Calculated properties

* NbVO₅ (Cm), (010) face, 7.5 Å film: SevenNet-l3i5 (machine-learned potential) surface energy per unit area 0.39 J/m^2
* ScVGe₂Si₂ (Amm2), (010) face, 3.6 Å film: DFT (PBE) DOS within ~0.2 eV of EF 0.863 states/eV per atom
* VCoCu (Imm2), (010) face, 14.0 Å film: DFT (PBEsol) electron work function 4.58 eV
* Ga3AlO6 (R3): GW (G₀W₀@PBE) theoretical energy gap 5.75 eV; vs expt.: Al0.5Ga1.5O3 (alloy, monoclinic beta, C2/m): band gap 5.15 eV (film, XPS energy loss onset)
* sodium zinc antimonide, slab model of the (100) surface, about 11 Å thick, with K for the outermost Na: DFT (PBEsol) theoretical energy gap 0.00 eV
* SnGeBi4Te8 (C2/m), sheet, 1 layer: rev-vdW-DF2 electron affinity χ 4.45 eV
* beta-GaAlO3 (C2/m), (100) surface, 11.8 Å film: DFT (PBEsol) ionization potential 6.91 eV
* cubic gallium nitride, (110) face, 8.0 Å film: PBE+D3(BJ) (remark: doubtful: it includes the strain energy of another functional's geometry) surface energy per unit area 2.07 J/m^2
* ZrTe5 (Cmcm), neutral Zr vacancy, 36-atom cell, Te-rich: r2SCAN+D3(BJ) (remark: doubtful) formation energy E_f 1.63 eV
* Ti₇CN₆ (R3̄m): DFT (PBE) DOS within ~0.4 eV of EF 0.395 states/eV per atom
* ordered Sr₀.₅Ba₀.₅NbO₃ (P4/mmm), F_O (site 2 of 2), 16.7% F: DFT (PBE) DOS within ~0.4 eV of EF 0.350 states/eV per atom
* WAsBr, Te_As in a sheet, under +2% of biaxial strain in its plane, 1 in 12: DFT (LDA) (remark: doubtful: it includes the strain energy of another functional's geometry) ΔE_sub -0.16 eV
* Ca₃SnH₂ (Cmcm), V_Sn[0], 24-atom cell, from the pure elements: DFT (r2SCAN) (remark: doubtful: it includes the strain energy of another functional's geometry) formation energy E_f 3.85 eV
* zinc-blende GaAs (F-43m), (110) surface, 14.1 Å film: HSE06@PBE theoretical energy gap 1.34 eV; vs expt.: bulk GaAs (F-43m): band gap 1.42 eV (298 K, direct)
* ordered Mg₀.₁Cd₀.₁Zn₀.₈Se (Pm): PBEsol+D3(BJ) (remark: doubtful: it includes the strain energy of another functional's geometry) excess enthalpy over a mechanical mixture of Cm CdZn₄Se₅ and Cm MgZn₄Se₅ 0.298 meV atom⁻¹
* bismuth oxytelluride (I4/mmm): PBE+D3(BJ) formation enthalpy -0.95 eV atom⁻¹
* AlB2-type zirconium diboride (P6/mmm): RPBE (remark: doubtful: it includes the strain energy of another functional's geometry) formation enthalpy -1.02 eV atom⁻¹; vs expt.: formation enthalpy -1.1145 eV/atom (298 K)
* PbSn₂SSe₂ (P3m1), In_Pb, 1 in 4: PET-OMat-S (machine-learned potential) ΔE_sub 0.33 eV
* LaY3O6 (P3m1), (11-20) surface, 5.6 Å film: r2SCAN+rVV10 ionization potential 4.16 eV
* Ca₂Cu (Pnma), (010) face, 8.3 Å film: DFT (PBEsol) electron work function 2.99 eV
* W₃Ge₂Si₄ (C2/m), (100) face, 5.9 Å film: MACE-MPA-0 (machine-learned potential) surface energy per unit area 1.95 J/m^2
* Au (I4/mmm), (100) surface, 15.2 Å film: DFT (LDA) theoretical energy gap 0.00 eV; vs expt.: bulk Au (Fm-3m): band gap 0 eV (a metal, no gap)
* K2NaCl3 (I4/mmm), (110) surface, 9.3 Å film: PET-OMat-S (machine-learned potential) surface energy per unit area 0.09 J/m^2
* aluminum nitride, 2D sheet: PBE+D3 theoretical energy gap 2.91 eV
* β-thorium tetrachloride, (110) face, 17.9 Å film: DFT (r2SCAN) surface energy per unit area 0.29 J/m^2
* HfGe₂SiO₈ (Cmmm): DFT (PBEsol) theoretical widest band gap in the vicinity of the Fermi level 2.264 eV, theoretical ε(lowest unoccupied) − ε(highest occupied) 2.264 eV
* cadmium chloride (R3̄m), 2D sheet, 1 layer: HSE06@PBE ionization potential 8.94 eV
* Hf₂Zr₂NbC₃N₂ (Imm2): rSCAN theoretical energy gap 0.00 eV
* wurtzite MgS (P63mc), (10-10) surface, 13.9 Å film: DFT (PBEsol) theoretical energy gap 3.17 eV
* NbVN₂ (P6̄): DFT (r2SCAN) (remark: doubtful: it includes the strain energy of another functional's geometry) formation enthalpy -1.29 eV atom⁻¹
* YRu₂Si₂ (I4/mmm), (100) face, 6.2 Å film: DFT (PBEsol) surface energy per unit area 2.45 J/m^2
* AgCuS₂ (P2₁/c), (010) face, 7.0 Å film: PBEsol+D3(BJ) (remark: doubtful: the gap is so narrow that the bands may be crossed or inverted) theoretical energy gap 0.08 eV